Simulation summary

orthorhombic ZnSb in Pbca, #61
functional: PBE
mean atomic volume: 25.2 A^3/atom
observed: volume 24.41 Å³/atom (diffraction)

CuSn4 in Ccce, #68
functional: PBEsol
mean atomic volume: 23.3 A^3/atom